Calculated properties

Compound; Space group; Case; Functional; Cell volume per atom [Å³/atom]; measured
Cu2ZnO4; I41/amd; -; r²SCAN; 10.9; -
hexagonal erbium sulfide (ErS₂); P6̄2m; -; r²SCAN; 19.7; -
cubic titanium platinum silicide (TiPtSi); F4̄3m; -; r²SCAN; 16.8; -
tetragonal cesium gold telluride (CsAuTe); I4/mmm; -; HSEsol; 49.6; CsAuTe (Pmma): volume = 39.55 Å³/atom (diffraction)
trigonal Au-In-Pb compound Au₄In₃Pb₃; P3m1; -; r²SCAN; 25.2; -
trigonal HfO(OH)Cl; P3m1; -; r²SCAN; 13.0; -
triclinic lithium iron fluoride (LiFeF₃); P1; -; r²SCAN; 10.7; -
cubic Mn-Co-Al compound MnCo₄Al₃; Im3̄m; -; r²SCAN; 11.3; -
rhombohedral Li-Ba-Cd compound Li₈Ba₂Cd₉; R3̄m; treated as non-magnetic; r²SCAN; 23.4; -
tetragonal Li₂MgSiO₄; I4̄2m; -; r²SCAN; 10.1; Li2MgSiO4 (P21/c): volume = 10.51 Å³/atom (diffraction)
tetragonal cesium barium magnesium phosphide (Cs₄Ba₃Mg₁₀P₁₀); I4/mmm; -; r²SCAN; 26.4; -
Ti3Ru3BeGe2; P-62m; -; r²SCAN; 13.7; -